First-principles data

CoSe2 (P-3m1), sheet, 1 layer
functional: TM
remark: doubtful: it includes the strain energy of another functional's geometry
formation energy per atom: -0.3 eV/atom

Pt6Pd5Ga (Immm), (001) surface, 5.8 Å film
functional: PBEsol
vacuum work function: 5.4 eV

Pd3S4 (Fd-3m), Cl substituting for S, 1 in 32
functional: PBEsol
ΔE_sub: 0.2 eV

ZrPd2In (Fm-3m), (110) surface, 9.2 Å film
functional: LDA
vacuum work function: 3.9 eV

Sc5AlN6 (Cmmm), neutral Li interstitial, 24-atom cell
functional: r²SCAN
max. displacement of host atoms: 0.444 Å

antifluorite Mg2Ge (Fm-3m)
functional: r²SCAN
calculated band gap: 0.4 eV
experiment: band gap 0.74 eV (extrapolated to 0 K)

tetragonal MgNbPt2(110) (P4/mmm), thickness t = 10.1 Å
functional: PBEsol
vacuum work function: 4.4 eV

rhombohedral Au5Sn (R32), Co-for-Sn substitution, 1 out of 4
functional: r²SCAN
net μ_spin per cell: 2.067 μ_B
maximum spin magnetic moment on a single atom: 2.099 μ_B